We ran DFT-r2SCAN on WGeSi [Fdd2] and found that its formation enthalpy is 0.09 eV/atom. When WTaC [R3m] is calculated with DFT-PBE, the formation enthalpy is -0.25 eV/atom. We ran DFT-PBEsol on PbSnSe2 [R-3m] and found that its formation enthalpy is -0.49 eV/atom. We ran DFT-PBE on HfZrCO [P3m1] and found that its formation enthalpy is -1.74 eV/atom. When B2 ScRu [Pm-3m] is calculated with DFT-r2SCAN, the formation enthalpy is -0.58 eV/atom. Measurements on ScRu (Pm-3m) find a formation enthalpy of -89 kJ/mol, or -0.4612 eV/atom (powder, direct synthesis calorimetry). We ran PET-OMat-S (machine-learned potential) on HfVWC2 [R3m] and found that its formation enthalpy is -0.45 eV/atom. We ran PET-OMAD-S (machine-learned potential) on ordered Na0.25Li0.75Cl [Pm-3m] and found that its formation enthalpy is -1.83 eV/atom. When Y3TlZn2 [P-3m1] is calculated with DFT (LDA), the formation enthalpy is -0.40 eV/atom. We ran optB88-vdW on TaWMoC2 [R3m] (remark: doubtful: it includes the strain energy of another functional's geometry) and found that its formation enthalpy is -0.16 eV/atom. We ran DFT (LDA) on epsilon-ZrH2 [I4/mmm] (remark: doubtful: it includes the strain energy of another functional's geometry) and found that its formation enthalpy is -0.86 eV/atom. Experimentally, ZrH2 (I4/mmm) has a formation enthalpy of -169 kJ/mol (single crystal, 298 K). We ran DFT-PBE on NiAgCu2 [I4/mmm] (remark: doubtful: it includes the strain energy of another functional's geometry) and found that its formation enthalpy is 0.14 eV/atom. When ZrHfC2 [P-6m2] is calculated with PET-OMAD-S (machine-learned potential), the formation enthalpy is -0.63 eV/atom. We ran DFT-r2SCAN on HfVGe2 [P4/mmm] (remark: not the ground state; doubtful) and found that its formation enthalpy is -0.23 eV/atom. We ran DFT-PBEsol on ordered Hf0.5Ti0.5C [I4_1/amd] and found that its formation enthalpy is -0.91 eV/atom. When ordered Zr0.25Hf0.75N [Pm-3m] is calculated with DFT-PBEsol, the formation enthalpy is -1.89 eV/atom. When B2 YCu is calculated with LAK, the formation enthalpy is -0.22 eV/atom. Measurements on YCu (Pm-3m) find a formation enthalpy of -39 kJ/mol. When TaW [Pm-3m] is calculated with DFT-PBE, the formation enthalpy is -0.09 eV/atom. When HfVMoC2 [R3m] is calculated with DFT-r2SCAN, the formation enthalpy is -0.55 eV/atom. When CoNi3Al4 [Im-3m] is calculated with DFT-r2SCAN (remark: doubtful: it includes the strain energy of another functional's geometry), the formation enthalpy is -0.67 eV/atom. We ran DFT-PBE on ordered Ba0.25Sr0.75Cl2 [Pm-3m] and found that its formation enthalpy is -2.71 eV/atom. We ran DFT (LDA) on AlBNAs [R3m] and found that its formation enthalpy is -0.73 eV/atom. We ran DFT-r2SCAN on PdPtSn2 [P-3m1] and found that its formation enthalpy is -0.56 eV/atom. When BaGe2 [P-3m1] is calculated with DFT-PBEsol, the formation enthalpy is -0.58 eV/atom. When LaCu2 [P6/mmm] is calculated with r2SCAN+SOC, the formation enthalpy is -0.20 eV/atom.